First-principles data

## Cu6InGa (P-6m2)
r2SCAN+SOC results
mean atomic volume: 13.0 Å³ per atom

## TiSiC2 (P-4m2)
DFT (PBEsol) results
K_0: 189 GPa

## MgZn3S2Se2 (R3m), ε_[0001] = +0.5%, uniaxial
r2SCAN meta-GGA results
lowest zone-center optical phonon frequency (negative if imaginary): 46.17 cm^-1
average electronic part of the relative permittivity: 5.368
directionally averaged long-wavelength refractive index: 2.317
extraordinary minus ordinary refractive index: -0.008

## Pb2SeTe (P4/nmm), +2.4% (001) biaxial strain
HSE06 hybrid DFT results
remark: doubtful
strain energy: 13.35 meV/atom

## SnSi7 (Cm)
DFT (PBEsol) results
mean atomic volume: 21.6 Å³ per atom

## B3N2P (I-4m2), under 6 GPa pressure
r2SCAN meta-GGA results
ΔV/V: -2.072 %

## AlIn3O6 (R3)
SevenNet-0 (machine-learned potential) results
K_0: 160 GPa

## WV3S8 (P-6m2), keeping the WMo3S8 lattice
HISS results
maximum spin magnetic moment on a single atom: 1.140 Bohr magnetons

## L11 PtCu (R-3m), under 9 GPa pressure
LDA (VWN) results
density of states within about 0.2 eV of the Fermi energy: 0.415 states/eV per atom
mean carrier speed at the Fermi energy: 7.520 10⁵ m/s

## CoPS (P213)
PET-OMat-S+D3(BJ) (machine-learned potential) results
ΔE_f: -0.73 eV/atom

## ZnInAsSe (R3m), -0.5% (0001) biaxial strain
HSE06 hybrid DFT results
strain component in the direction normal to (0001): 0.289 %

## Ba2BiNbO6 (C2/m)
r2SCAN+D3(BJ) results
remark: doubtful
m_h* (harmonic average over directions): 0.388 mₑ

## MgZr2Zn (P4mm)
r2SCAN meta-GGA results
ρ_ph(300 K) in the ab plane: 40.54 μΩ·cm
phonon-induced electrical resistivity in the c direction at 300 K: 104.7 μΩ·cm
electron-phonon coupling constant λ: 0.709
electron mean free path at 300 K: 3.373 nm

## GeNH6F (R3m)
rVV10 results
theoretical band-gap energy: 4.53 eV

## V2Se3Te (P-6m2), on the lattice of Mo2Se3Te
HSE06+D3(BJ) results
magnetic moment: 0.35 μB/atom

## Ca3SrNb2O9 (P-3m1)
r2SCAN+rVV10 results
effective mass of electrons: 0.70 mₑ

## PtSnTe3S (P3m1), ε_[11-20] = +1%, uniaxial
HSE06+D3(BJ) results
theoretical band-gap energy: 0.00 eV

## SrCdZn2Sn (Imm2)
PET-MAD-S 1.6 (machine-learned potential) results
K_0: 48 GPa

## Ti2Nb2CN3 (Imm2)
DFT (PBEsol) results
mean atomic volume: 10.1 Å³ per atom

## NiSi (Pmmn)
HSE06 hybrid DFT results
remark: without LO-TO splitting
maximum zone-center phonon frequency (no LO-TO splitting): 420 cm^-1
experimental value: NiSi (Pnma): highest zone-centre phonon = 398 cm⁻¹ (film, Raman scattering at room temperature)

## IrAl5 (Pmmm), (010)-plane biaxial strain: +2.4%, cell clamped out of plane
DFT (PBEsol) results
remark: without LO-TO splitting
maximum zone-center phonon frequency (no LO-TO splitting): 383 cm^-1

## BaSr3O8 (Imm2)
r2SCAN meta-GGA results
ΔE_f: -2.01 eV/atom

## Na2AgInSe2 (P-6m2)
PET-OMat-S (machine-learned potential) results
mean atomic volume: 24.4 Å³ per atom

## PbCdS2 (Amm2)
r2SCAN+rVV10 results
remark: doubtful: the gap is so narrow that the bands may be crossed or inverted
theoretical band-gap energy: 0.08 eV